DFT results

With vdW-DF-cx, we obtain for orthorhombic TiAgInSn (Pmmm, No. 47) a V/N of 19.2 Å³ per atom.
Calculations on monoclinic Au2HgSiSSe3 (Cm, No. 8) with WC yield a theoretical band gap of 0.55 eV.
Calculations on cubic TiCu2Zn (F-43m, No. 216) with SevenNet-0 (machine-learned potential) (remark: without LO-TO splitting) yield a maximum zone-center phonon frequency (no LO-TO splitting) of 218 cm^-1.
With PET-OMat-S (machine-learned potential), we obtain for tetragonal MgTiPdIn (P4mm, No. 99) a C44 of 44.52 GPa, a Poisson's ratio (Voigt–Reuss–Hill average) of 0.295, a speed of sound (longitudinal, polycrystalline) of 4.329 km/s, a shear sound speed (polycrystalline) of 2.333 km/s and a Debye characteristic temperature from elastic data of 292.8 K.
Calculations on trigonal Cs3Ta2BiO9 (P-3m1, No. 164) with DFT (r2SCAN) yield an electron effective mass of 0.42 m_0.
With DFT (r2SCAN), we obtain for wurtzite HgSe a minimum optical phonon frequency ω_min at the Γ point (imaginary modes negative) of 18.48 cm^-1.
In the lab, SnO2 (P42/mnm) shows a volume of 11.92 Å³/atom (diffraction). Calculations on orthorhombic SnO2 (Ima2, No. 46) with CAM-B3LYP yield a V/N of 28.5 Å³ per atom.
With DFT (PBEsol), we obtain for orthorhombic LaPt2Zn2 (Fmmm, No. 69) a V/N of 18.9 Å³ per atom.